We ran DFT-PBEsol on B substituting for Si (next to 1 Ge and 3 Si) in SiGe (P-1) (1 in 16) and found that its energy of substitution is 0.67 eV. We ran HSE06@PBE on a freestanding sheet of monoclinic ordered In0.5Ga0.5Se (Cm) (2 layers) and found that its EA is 4.08 eV. We ran PBE+D3 on the Sn_Sb defect in trigonal K2Sb2Al2O7 (P-3m1) (1 in 4) and found that its total spin magnetic moment of the cell is 1 Bohr magnetons and its maximum site-projected spin moment is 0.556 Bohr magnetons. We ran PBE+D3(BJ) on rhombohedral ordered InSe0.5S0.5 (R3m) and found that its E_form is -0.53 eV/atom. We ran DFT-PBEsol on a sheet of IrO2 and found that its WF is 6.30 eV. When the (001) surface of PdSeS (P21/c) (5.8 Å film) is calculated with DFT-PBEsol, the EA is 4.69 eV. We ran PBE+D3(BJ) on a neutral Se vacancy (site 1 of 3) in Mo4S3Se3Te2 (Pm) (24-atom cell) and found that its average outward displacement of the defect's nearest neighbors is -0.031 Å and its max. displacement of host atoms is 0.093 Å. When the Al_Sn defect (site 1 of 2) in orthorhombic ordered Sn0.25Ge0.75 (Pmn2_1) (1 in 8) is calculated with SevenNet-l3i5 (machine-learned potential), the energy of substitution is -0.04 eV. We ran DFT-PBE on the neutral Sr_Hf defect in cubic ordered Ba0.5Sr0.5Hf0.5Ti0.5O3 (F-43m) (40-atom cell) (remark: doubtful: the moment doesn't fit the electron count, so bands are partly filled on this k-mesh) and found that its total spin magnetic moment of the cell is 1.241 Bohr magnetons and its maximum site-projected spin moment is 0.124 Bohr magnetons. When GaScAlBN4 (Aem2) is calculated with MACE-MPA-0 (machine-learned potential), the Debye temperature from elastic constants is 682.5 K. We ran DFT-PBEsol on the Pb_Al defect in rhombohedral ordered Ga0.5Al0.5Sb (R3m) (under +2.4% of biaxial strain in the (0001) plane ({111} on the underlying cubic axes), 1 in 7) and found that its unit-cell edge length a is 4.448 Å, its c is 21.25 Å, its average of the 4 shortest interatomic distances from the doping site is 2.942 Å and its relative change in volume per atom is 1.193 %. We ran DFT-PBEsol on the neutral v_Sc defect (site 1 of 3) in trigonal scandium indium nitride Sc5InN6 (P-3m1) (36-atom cell) and found that its average outward displacement of the defect's nearest neighbors is 0.158 Å and its max. displacement of host atoms is 0.170 Å. We ran PBEsol+D3 on the neutral v_As defect (site 3 of 3) in orthorhombic AlBAs2 (I2_12_12_1) (32-atom cell) and found that its total spin magnetic moment of the cell is 1 Bohr magnetons and its maximum site-projected spin moment is 0.058 Bohr magnetons. We ran DFT-PBEsol on monoclinic Ti2GeNi3 (C2) and found that its volume per atom is 12.5 A^3/atom. We ran DFT-PBE on a neutral Mg-on-Sn antisite (site 1 of 2) in MgCdSn2O6 (R3) (40-atom cell, from the pure elements) and found that its formation energy is 1.77 eV. We ran DFT-r2SCAN on Y2AlSi2 (Immm) and found that its D(E) averaged from about 0.2 eV below to about 0.2 eV above EF is 0.440 states/eV per atom. When orthorhombic disodium tellurite (Pma2) is calculated with PET-OMAD-S (machine-learned potential), the volume per atom is 15.6 A^3/atom. When Na2TeO3 (P21/c) is measured, the volume is 14.67 Å³/atom (diffraction). When the tetragonal intermetallic Na2Zn(101) surface (I4/mcm) (9.0 Å film) is calculated with PBE+D3(BJ) (remark: doubtful), the D(E) averaged from about 0.2 eV below to about 0.2 eV above EF is 0.541 states/eV per atom. When the neutral v_Te defect (site 3 of 3) in trigonal ordered W0.5Mo0.5Se0.5Te1.5 (P3m1) (24-atom cell, from the pure elements) is calculated with SevenNet-0 (machine-learned potential) (remark: doubtful: it includes the strain energy of another functional's geometry), the formation energy is 1.71 eV. When the hexagonal lithium phosphide(10-10) surface (P6_3/mmc) (3.6 Å film) is calculated with DFT-PBE, the EA is 2.14 eV. When the rhombohedral intermetallic Fe3Co2(0001) surface (R-3m) (4.1 Å film) is calculated with DFT-PBE, the WF is 4.38 eV. We ran DFT-PBEsol on a (001) film of MgCuAl2 (about 14 Å thick) and found that its WF is 4.29 eV. When Al12As9Sb2P (Pm) is calculated with PET-MAD-S 1.6 (machine-learned potential), the E_form is -0.54 eV/atom. We ran DFT-PBEsol on cubic ordered Al0.25Ga0.75P (P-43m) and found that its E_form is -0.44 eV/atom.